NiPt2Ru (P4/mmm, tetragonal) was studied in GGA-PBE, where its density of states within about 0.2 eV of the Fermi level equals 1.640 states/eV per atom. In the lab, Cs2NaYCl6 (Fm-3m) shows a volume of 30.97 Å³/atom (diffraction). elpasolite dicesium sodium yttrium hexachloride was studied in LAK, where its volume equals 31 Å³ per atom.